DFT results

We ran r2SCAN meta-GGA on Ti2BS (space group R-3m) and found that its volume is 13.4 Å³ per atom.

When Nb4SiSb2 (space group I4/mcm) is calculated with r2SCAN+rVV10, the volume is 19.0 Å³ per atom.

We ran r2SCAN+rVV10 on Rb23Pb8Sc15O30 (space group P-1) and found that its volume is 23.1 Å³ per atom.

We ran r2SCAN+rVV10 on CrCs4SiP4 (space group P2/m) and found that its volume is 32.3 Å³ per atom.

We ran r2SCAN meta-GGA on CuCsF4 (space group I4/mcm) and found that its volume is 15.7 Å³ per atom.

We ran HSE06 hybrid DFT on CdY2Li2Te5 (space group R3m) and found that its volume is 31.2 Å³ per atom.

We ran GGA-PBE on SnMn2CsO6 (space group Pm) and found that its volume is 17.4 Å³ per atom.

When U6Si5 (space group C2/m) is calculated with r2SCAN meta-GGA, the volume is 18.5 Å³ per atom.

When CrNa2O3 (space group Fddd) is calculated with r2SCAN+U+rVV10, the volume is 10.2 Å³ per atom.

In experiments on SbO(PO4) (C2/c), the volume is 12.35 Å³/atom (diffraction). We ran GGA-PBE on SbO(PO4) (space group C2/c) and found that its volume is 12.9 Å³ per atom.

When Mg3Au (P-3c1) is measured, the volume is 19.96 Å³/atom (diffraction). When Mg3Au (space group P42/mnm) is calculated with r2SCAN meta-GGA, the volume is 22.3 Å³ per atom.

We ran r2SCAN+rVV10 on NaTlS (space group P21/m) and found that its volume is 25.2 Å³ per atom.

When AlPd5I2 (I4/mmm) is measured, the volume is 20.07 Å³/atom (diffraction). We ran GGA-PBE on AlPd5I2 (space group I4/mmm) and found that its volume is 22.3 Å³ per atom.

We ran r2SCAN meta-GGA on BaTi(PO4)2 (space group C2/m) and found that its volume is 13.9 Å³ per atom.

When ZnCuBS3 (space group C222_1) is calculated with HSE06 hybrid DFT, the volume is 16.0 Å³ per atom.

When FeSbO3 (space group Pcca) is calculated with r2SCAN meta-GGA, the volume is 13.8 Å³ per atom.

We ran r2SCAN+U+rVV10 on MnBe2I6 (space group Ibam) and found that its volume is 35.9 Å³ per atom.

When NbAlO4 (space group F-43m) is calculated with r2SCAN meta-GGA, the volume is 23.6 Å³ per atom.

When Bi4FeNa4As (space group I4/mmm) is calculated with r2SCAN meta-GGA, the volume is 26.5 Å³ per atom.

We ran r2SCAN meta-GGA on Ga3O6B (space group P6_3/m) and found that its volume is 10.1 Å³ per atom.

We ran r2SCAN+rVV10 on VRbSe2 (space group P-1) and found that its volume is 30.3 Å³ per atom.

When VNbOBr5 (space group P1) is calculated with r2SCAN+rVV10, the volume is 26.9 Å³ per atom.

When ReCs2Se4 (space group Pnma) is calculated with r2SCAN+rVV10, the volume is 35.2 Å³ per atom.

When Sn3Ru4Gd (space group Im-3m) is calculated with r2SCAN meta-GGA, the volume is 17.1 Å³ per atom.